Simulation summary

compound	symmetry	case	functional	remark	result	measured
HfOS	P213	-	DFT-PBEsol	-	lattice constant a 5.648 Å	a = 5.682 Å (single crystal, X-ray diffraction)
Si3C(11-20) slab	R3m, No. 160	5.1-Å-thick slab	DFT-PBE	-	density of states within about 0.2 eV of the Fermi level 0.384 states/eV per atom	-
intermetallic RhCoPt2(010) slab	C2/m, No. 12	8.1-Å-thick slab	MACE-MPA-0 (machine-learned potential)	-	surface energy 2.16 J/m2	-
lanthanum antimonide (La2Sb)	I4/mmm, No. 139	-	DFT-PBE	doubtful: it includes the strain energy of another functional's geometry	formation energy -0.87 eV/atom	formation enthalpy = -293.8 kJ/mol (300 K, direct-reaction isoperibol calorimetry)